F6 Pd1 Rb2 (space group Fm-3m) ((001) plane strained biaxially by -1%) was studied in PBEsol, where its average volume per atom equals 17.2 Å³ per atom. As measured, unstrained F6 Pd1 Rb2 (Fm-3m) has a volume of 17.48 Å³/atom (diffraction). Bi1 Cu1 P2 Se6 (space group P-31c) was studied in MACE-MPA-0+D3(BJ) (machine-learned potential), where its average volume per atom equals 24.3 Å³ per atom. Measurements on it find a volume of 24.57 Å³/atom (293 K, diffraction).